Simulation summary

When Te substituting for P (Te_P) in tungsten phosphide W3P [C2] (substituted fraction x = 1/8) is calculated with HSE06, the density of states within about 0.4 eV of the Fermi level is 0.488 states/eV per atom. When the calcium zinc silicide CaZnSi [P6_3/mmc] is calculated with LDA, the volume is 19.6 Å³ per atom. We ran HSE06 on Nb substituting for Ti (next to 4 Bi and 8 Ti) in Ti7Bi [I4/mmm] (1 in 28) (remark: doubtful: it includes the strain energy of another functional's geometry) and found that its substitution energy is 0.44 eV. We ran rVV10 on a sheet of indium sulfide In2S3 [Cmc2_1] (number of layers: 2) and found that its hole mass (harmonic mean over directions) is 1.715 m_e. When Hf substituting for Zr (Hf_Zr) (next to 12 Co and 4 Zr) in Zr-Co-In compound Zr3Co8In [P3m1] (11.1% Hf doping) is calculated with r2SCAN, the density of states within about 0.4 eV of the Fermi level is 0.977 states/eV per atom, the spin polarisation near the Fermi level is -44.37 %, the net spin moment of the cell is 28.17 μB and the largest spin moment on one atom is 1.543 μB. When Ru substituting for Fe (Ru_Fe) (site 2 of 2) in lithium iron oxide LiFeO3 [P1] (substituted fraction x = 1/6) is calculated with OFR2 (remark: not the ground state; doubtful: it includes the strain energy of another functional's geometry), the substitution energy is 0.53 eV. We ran r2SCAN on a neutral missing Ga atom (v_Ga) (site 1 of 3) in Ga6PAs5 [P-4m2] (relative to the pure elements, supercell of 24 atoms) and found that its formation energy is 3.80 eV. We ran r2SCAN on the (010) surface of HfTi2N2 [Immm] (8.2 Å film) and found that its density of states within about 0.2 eV of the Fermi level is 0.508 states/eV per atom. When YTaO4 [I41/amd] is calculated with MACE-MPA-0 (machine-learned potential), the volume is 15.2 Å³ per atom. In experiments on YTaO4 (P2/c), the volume is 12.21 Å³/atom (diffraction). We ran MACE-MPA-0 (machine-learned potential) on the zinc mercury sulfide ZnHgS2 [Pmc2_1] and found that its energy of mixing from ZnS and HgS in the P63mc structure is 12.24 meV/atom. We ran HSE06 on the (010) surface plane of silver thallium sulfide AgTlS [Pnma] (thickness t = 8.7 Å) and found that its calculated band gap is 1.96 eV. When Ga substituting for Zn (Ga_Zn) in Sc-Ag-Zn-In compound Sc4AgZn2In [R-3m] (substituted fraction x = 1/8) is calculated with HSE06, the density of states within about 0.4 eV of the Fermi level is 0.533 states/eV per atom. We ran PET-OMAD-S (machine-learned potential) on the Ta-Ti-In compound TaTi5In2 [I4/mmm] and found that its highest zone-centre vibration of the computed cell is 231.1 cm⁻¹ and its energy of mixing from Ti3In and Ta3In in the P4/mmm structure is -46.31 meV/atom. When Mn substituting for Si (Mn_Si) (site 5 of 6) in SnGe3Si3 [Cm] (substituted fraction x = 1/18) is calculated with r2SCAN+rVV10 (remark: doubtful: the moment doesn't fit the electron count, so bands are partly filled on this k-mesh), the net spin moment of the cell is 3.444 μB and the largest spin moment on one atom is 3.831 μB. We ran B1WC on Te substituting for Ge (Te_Ge) in kesterite Cu2ZnGeS4 (substituted fraction x = 1/5) and found that its calculated widest gap near the Fermi level is 1.792 eV and its calculated gap between filled and empty levels is 1.792 eV. In the lab, undoped Cu2ZnGeS4 (I-4) shows a band gap of 2.07 eV (300 K, optical transmission). We ran optB86b-vdW on anticotunnite Mg2Si (remark: doubtful: it includes the strain energy of another functional's geometry) and found that its formation energy is -0.13 eV per atom. Experiment gives Mg2Si (Fm-3m) a formation enthalpy of -67 kJ/mol. When the Zr-Sn compound Zr2Sn [P6_3/mmc] is calculated with r2SCAN+D3(BJ)-ATM (remark: doubtful), the density of states within about 0.2 eV of the Fermi level is 0.286 states/eV per atom. When Nb2VMo5 [I4/mmm] is calculated with r2SCAN+D3(BJ)-ATM, the density of states within about 0.4 eV of the Fermi level is 0.579 states/eV per atom. We ran r2SCAN on Mn2FeIr [Fm-3m] and found that its volume is 13.1 Å³ per atom. We ran r2SCAN on the (100) surface plane of cobalt gallium germanide Co3Ga2Ge2 [Immm] (thickness t = 5.8 Å) and found that its mean distance to the nearest neighbour is 2.359 Å, its distance between the film's outermost nuclei is 4.432 Å and its shortest distance between two atoms is 2.271 Å. When the (11-20) surface plane of Co-Cu compound Co5Cu [P-6m2] (thickness t = 4.9 Å) is calculated with HSE06 (remark: doubtful: the run may have ended in a false, metastable or unconverged electronic or spin state), the density of states within about 0.2 eV of the Fermi level is 0.183 states/eV per atom, the spin polarisation near the Fermi level is 57.15 % and the largest spin moment on one atom is 2.243 μB. We ran r2SCAN on the (110) surface plane of Au-Cu compound AuCu2 [I4/mmm] (thickness t = 4.3 Å) and found that its work function is 4.97 eV. We ran LDA on the (11-20) surface of SrGa2Si2 [P-3m1] (8.4 Å film) and found that its calculated band gap is 0.00 eV. When a neutral missing Al atom (v_Al) (8-fold site) in Ru-Co-Al compound Ru2CoAl3 [P4/mmm] (24-atom simulation cell) is calculated with PBEsol, the density of states within about 0.4 eV of the Fermi level is 0.859 states/eV per atom.